Computed values

epsilon-Fe2N-type V2C | r2SCAN meta-GGA | V/N 10.8 Å³/atom; vs measured: V2C (Pbcn): volume = 10.99 Å³/atom (diffraction)
MgCdHg3S5 (space group R3m), -1.5% biaxial strain in the (10-10) plane | PBEsol+D3(BJ) | V/N 23.9 Å³/atom
ZrMoN2 (space group Pmmn, No. 59) | r2SCAN+D3(BJ) | V/N 10.9 Å³/atom
AuInTe2 (space group I-42d, No. 122) | DFT-LDA | V/N 31.4 Å³/atom